At the r2SCAN meta-GGA level, CoO4Zn3 (space group Pm, #6) shows a largest local spin magnetic moment μ_spin of 2.367 Bohr magnetons.
According to HSEsol, O6Pb2SnTi (space group P4mm, #99) has a calculated energy gap of 2.9 eV.
According to r2SCAN meta-GGA, GeSi (space group P2_1/m, #11) has an atomic volume of 21 Å^3/atom.
According to PET-OMAD-S (machine-learned potential), Al5As2In3P2Sb4 (space group Cm, #8) ((010) biaxial strain, ε = +1.6%) has an elastic strain energy of 4.456 meV per atom and a mean biaxial stress (tension positive) of 1.658 GPa.
According to DFT (PBEsol), CGeSiSn (space group Pm, #6) has a lattice parameter along the a axis of 6.699 Å, a lattice parameter b of 3.279 Å, a lattice parameter c of 6.762 Å, a mass per unit volume of 5.305 g/cm^3, a mean NN distance of 2.096 Å and a conventional unit-cell parameter β of 102.7 °.
At the DFT (PBEsol) level, a two-dimensional (2D) nanosheet of AuP (remark: doubtful) shows a total DOS at the Fermi energy of 0.497 states/eV per atom.
According to r2SCAN meta-GGA, Zn2SSe (space group P3m1) has an atomic volume of 21 Å^3/atom.
Experimentally, InP (F-43m) has a band gap of 1.3 eV (300 K). According to PBE0@PBE, indium monophosphide (space group R-3m, #166) has a calculated energy gap of 1.7 eV.
According to DFT (PBEsol), CsMoIn2F6 (space group Fm-3m) has a largest local spin magnetic moment μ_spin of 2.408 Bohr magnetons.
At the r2SCAN meta-GGA level, C2N3Ti5 (space group R-3m, #166) shows a mass per unit volume of 5.188 g/cm^3, a mean NN distance of 2.128 Å, a lattice parameter along the a axis of 3.022 Å, a lattice parameter c of 37.07 Å and an average of the 6 shortest interatomic distances from the Ti site of 2.138 Å.
When PbZrO3 (Pbam) is measured, the volume is 14.25 Å³/atom (300 K, diffraction). At the DFT-LDA level, lead(II) zirconate (space group P4mm, #99) shows an atomic volume of 14 Å^3/atom.
At the r2SCAN meta-GGA level, BiLa2O6Ti (space group R3, #146) (under an applied pressure of 2 GPa) shows a calculated energy gap of 0.7 eV.
According to DFT (PBE), C2SiSn (space group P6_3mc, #186) (+4.5% shear deformation between [1-100] and [0001]) has a calculated energy gap of 1.1 eV.
At the revTPSS level, Ag2MnS4Sn (space group I-42m, #121) ((001) biaxial strain, ε = +2%) (remark: doubtful) shows a DOS near EF (about ±0.2 eV) of 0.035 states/eV per atom and a near-EF spin polarization of 20.19 %.
At the PBE+D3(BJ) level, Mo2ReSe8W (space group P-6m2, #187) ((0001) biaxial strain, ε = +1%) shows a lattice parameter along the a axis of 3.300 Å, a lattice parameter c of 25.21 Å, a mass per unit volume of 8.336 g/cm^3, a mean NN distance of 2.530 Å, a shortest bond length from W to its first coordination sphere of 2.538 Å and a longest center-to-vertex distance in the W coordination polyhedron of 2.538 Å.
At the GFN1-xTB (tight binding) level, Ti3GeO8 (space group Cmmm) (+2.4% biaxial strain in the (010) plane) (remark: doubtful) shows a conduction-band effective mass of 1.71 m_0.